Computed values

PBE run on Ba2SnTiO6 in Fm-3m, biaxial ε_∥ = +1%, (001) plane finished: average volume per atom = 14.0 Å³/atom
PBEsol run on Y3Sc2BN6 in Cm finished: average volume per atom = 12.7 Å³/atom
PBEsol run on LiBr in F-43m finished: average volume per atom = 24.9 Å³/atom [lab value: LiBr (Fm-3m): volume 20.81 Å³/atom (diffraction)]
r2SCAN+D3(BJ) run on Sn3S2Se4 in P-3m1 finished: average volume per atom = 25.2 Å³/atom
r2SCAN run on B19 MoIr in Pmma, [010] axis strained uniaxially by -2% finished: average volume per atom = 14.6 Å³/atom [lab value: unstrained MoIr (Pmma): volume 14.64 Å³/atom (diffraction)]
PET-OMat-S+D3(BJ) (machine-learned potential) run on GeSi2O6 in C222, +1.2% biaxial strain in the (100) plane finished: average volume per atom = 14.9 Å³/atom
PBE run on nickel finished: average volume per atom = 10.9 Å³/atom [lab value: volume 10.94 Å³/atom (293 K, diffraction)]
PBEsol run on GeSi2 in I-4m2, [001] axis strained uniaxially by +2% finished: average volume per atom = 21.2 Å³/atom
GFN1-xTB (tight binding) run on InGa2BN4 in Cm, at 5 GPa finished: average volume per atom = 11.3 Å³/atom
optB88-vdW run on TaPtS4 in P2/m finished: average volume per atom = 20.3 Å³/atom
rVV10 run on Al2NP in P3m1 finished: average volume per atom = 15.4 Å³/atom
LDA run on ordered AlP0.5As0.5 in R3m, biaxial ε_∥ = -1%, (0001) plane finished: average volume per atom = 20.8 Å³/atom